titanium niobium nitride (Ti2NbN3) (P-3m1) (uniaxially strained by -1.5% along [0001]) was studied in DFT-PBE, where its volume equals 10 Å^3/atom.

indium gallium arsenide (In2GaAs3) (Imm2) was studied in DFT-PBEsol, where its volume equals 26 Å^3/atom.

Within DFT-PBE, Ti2HfMoSi4 (Pmm2) (at 2 GPa) is found to have a volume of 15 Å^3/atom.

Within PET-OMat-S (machine-learned potential), CsRbCd2F6 (Fm-3m) (+1% uniaxial strain along [111]) is found to have a volume of 19 Å^3/atom.

cobalt zinc oxide (Co3Zn2O8) (P6_3mc) was studied in DFT-PBEsol, where its volume equals 10 Å^3/atom.

Pb2MoO5 (C2/m) was studied in LAK, where its volume equals 18 Å^3/atom. In experiments on it, the volume is 16.98 Å³/atom (diffraction).

Within MACE-MPA-0 (machine-learned potential), SnGe (P63mc) is found to have a volume of 29 Å^3/atom.

Within DFT-PBE, Ag2Ga (P-62m) is found to have a volume of 17 Å^3/atom.

Within DFT-PBEsol, BaNi2PAs (I4mm) is found to have a volume of 19 Å^3/atom.

Within DFT-PBEsol, KTaO2S (P4mm) is found to have a volume of 18 Å^3/atom.

Co3Fe intermetallic (Pm-3m) was studied in DFT-r2SCAN, where its volume equals 11 Å^3/atom.

Within PBE+U, strontium lanthanum nickel oxide (SrLaNi3O7) (Cm) is found to have a volume of 14 Å^3/atom.

Within DFT-PBEsol, gallium aluminum nitride (Ga7AlN8) (P3m1) (biaxial ε_∥ = -1%, (0001) plane) is found to have a volume of 11 Å^3/atom.

Within Tersoff (force field), GeSi (P-3m1) is found to have a volume of 21 Å^3/atom.

Within MACE-MPA-0 (machine-learned potential), V3Fe3Co2 (P-4m2) (-0.5% biaxial strain in the (001) plane) is found to have a volume of 12 Å^3/atom.

gallium aluminum nitride (Ga2AlN3) (Immm) was studied in DFT-r2SCAN, where its volume equals 9 Å^3/atom.

barium strontium titanium oxide (BaSrTi2O6) (Imm2) (uniaxially strained by -1.2% along [100]) was studied in DFT-PBEsol, where its volume equals 12 Å^3/atom.

niobium tungsten titanium oxide (NbWTi2O8) (Pm) (biaxial ε_∥ = -1.5%, (001) plane) was studied in DFT (LDA), where its volume equals 10 Å^3/atom.

YZn3PAs2 (P-6m2) (+2.25% biaxial strain in the (11-20) plane) was studied in PET-OMAD-S (machine-learned potential), where its volume equals 26 Å^3/atom.

Within PET-OMat-S (machine-learned potential), MgSc4CdAl2 (R-3m) (-3% biaxial strain in the (10-10) plane) is found to have a volume of 20 Å^3/atom.

hafnium zirconium oxide (Hf3ZrO8) (P-42m) was studied in CHGNet 0.3.0 (machine-learned potential), where its volume equals 11 Å^3/atom.

Within rVV10, SSe3Sn4 (Cm) (remark: doubtful: the k-mesh, or the interpolation on it, may be too coarse) is found to have a volume of 28 Å^3/atom.

Within CHGNet 0.3.0 (machine-learned potential), GeO5W (Pmma) is found to have a volume of 11 Å^3/atom.

aluminum gallium magnesium sulfide (AlGaMgS4) (R3m) was studied in MACE-MPA-0 (machine-learned potential), where its volume equals 21 Å^3/atom.

Within PET-OMAD-S (machine-learned potential), BrPSbTl (R3m) is found to have a volume of 27 Å^3/atom.

hafnium titanium osmium arsenide (HfTiOs2As2) (Amm2) (biaxial ε_∥ = -0.5%, (100) plane) was studied in PET-OMat-S (machine-learned potential), where its volume equals 16 Å^3/atom.

Within rSCAN, rock-salt PbSe (Fm-3m) is found to have a volume of 29 Å^3/atom. When it is measured, the volume is 28.45 Å³/atom (120 K, diffraction).

Within DFT-PBE, HfFe6Al6 intermetallic (Immm) is found to have a volume of 14 Å^3/atom.

copper scandium gallium oxide (Cu2ScGaO4) (P-3m1) was studied in MACE-MPA-0 (machine-learned potential), where its volume equals 12 Å^3/atom.

CuPt-ordered InAlP2 (R3m) (+0.75% uniaxial strain along [11-20]) was studied in DFT-PBE, where its volume equals 24 Å^3/atom.

Within MACE-MPA-0+D3(BJ) (machine-learned potential), cadmium zinc niobium oxide (CdZnNb2O7) (C2) is found to have a volume of 15 Å^3/atom.

tin silicide (Sn7Si) (Cm) was studied in DFT-PBEsol, where its volume equals 33 Å^3/atom.